Pb₂Zn₂S₃Se (P3m1)
functional: rev-vdW-DF2
remark: doubtful: it includes the strain energy of another functional's geometry
formation energy from the elements: -0.59 eV atom⁻¹

SrGa₃ (Pm3̄m)
functional: DFT-PBE
formation energy from the elements: -0.20 eV atom⁻¹

AlBAs₂ (C2/m)
functional: LAK
calculated band gap: 0.00 eV

Nb₂Mo₂CN₃ (P2/m), under uniaxial strain of +1% in the [010] direction
functional: DFT-PBE
maximum first-shell bond length around carbon: 2.201 Å
average Poisson strain: -0.244 %

Nb₄AsP₃ (C2), under biaxial strain of +0.8% in the (001) plane
functional: DFT-PBEsol
remark: doubtful
D(E) averaged from about 0.2 eV below to about 0.2 eV above EF: 0.119 states/eV per atom

Cu4InBi (P-6m2), at 8 GPa
functional: TPSS
D(E) averaged from about 0.2 eV below to about 0.2 eV above EF: 0.308 states/eV per atom

SiO₂ (Pna2₁), under uniaxial strain of +1.6% in the [001] direction
functional: non-SCC DFTB (tight binding)
remark: without LO-TO splitting
top zone-centre optical mode: 1182 cm^-1
experiment: unstrained SiO2 (rutile (stishovite), P42/mnm): highest zone-centre phonon = 967 cm⁻¹ (Raman scattering)

TiWCN (P3)
functional: PET-OMat-S (machine-learned potential)
elastic tensor component C44: 143.6 GPa

VCo₂NiSi₈ (P4/mmm), 4 GPa
functional: DFT-PBEsol
cell volume per atom: 13.1 A^3/atom

Al₂AsP (P4̄m2), under uniaxial strain of -0.5% in the [110] direction
functional: DFT-PBE
cell volume per atom: 22.1 A^3/atom

Ge₃Si₃N₈ (Cc), under biaxial strain of +3% in the (010) plane
functional: DFT-PBE
strain energy per atom: 23.69 meV/atom
mean in-plane normal stress in the tension-positive convention: 10.46 GPa

InGaAlP₃ (P3m1)
functional: DFT-PBE
remark: doubtful
mean high-frequency relative permittivity: 10.02
n∞ (orientational average): 3.166

MoWS₄ (P6̄m2)
functional: PET-OMat-S (machine-learned potential)
remark: doubtful: it includes the strain energy of another functional's geometry
formation energy from the elements: -0.83 eV atom⁻¹

Hf₃Cr₂Ga₆ (Pmmn)
functional: DFT-PBE
formation energy from the elements: -0.34 eV atom⁻¹

HfWO₅ (Pm)
functional: PET-OMAD-S (machine-learned potential)
remark: without LO-TO splitting
top zone-centre optical mode: 889 cm^-1

SnSi₅Ge₆ (C2), under biaxial strain of +1% in the (010) plane
functional: DFT-PBEsol
a: 12.70 Å
length of lattice vector b: 5.580 Å
c-axis lattice parameter: 8.051 Å
D_calc: 4.262 g/cm^3
⟨dNN⟩: 2.422 Å
shortest bond length from Si to its first coordination sphere: 2.402 Å

HgGa₂S₄ (Fmm2)
functional: PET-MAD-S 1.6+D3(BJ) (machine-learned potential)
cell volume per atom: 22.1 A^3/atom
experiment: HgGa2S4 (I-4): volume = 22.21 Å³/atom (diffraction)

AuAg₂Bi₂ (Cmce)
functional: DFT-PBEsol
D(E) averaged from about 0.2 eV below to about 0.2 eV above EF: 0.400 states/eV per atom

YNbO₄ (P2/c)
functional: DFT (r2SCAN)
lowest zone-center optical phonon frequency (negative if imaginary): 138.6 cm^-1

Sr₂HfSnO₆ (P4/mmm), 6 GPa
functional: DFT-PBEsol
electron effective mass: 0.33 mₑ

HfSn₃O₈ (I4̄2m), 7.5 GPa
functional: DFT (r2SCAN)
electron effective mass: 0.27 mₑ

Co₄Ni₃Cu (Pmmm), under uniaxial strain of -1.5% in the [010] direction
functional: EAM (force field)
cell volume per atom: 11.1 A^3/atom

In3GaN3As (Pm), -2.4% uniaxial strain along [100]
functional: DFT (r2SCAN)
a: 5.954 Å
length of lattice vector b: 3.606 Å
c-axis lattice parameter: 6.343 Å
D_calc: 6.477 g/cm^3
⟨dNN⟩: 2.143 Å
shortest bond length from As to its first coordination sphere: 2.361 Å

Ga₄P₃As (Cm), under uniaxial strain of -1.5% in the [010] direction
functional: DFT-PBEsol
hole effective mass (harmonic mean over directions): 0.165 mₑ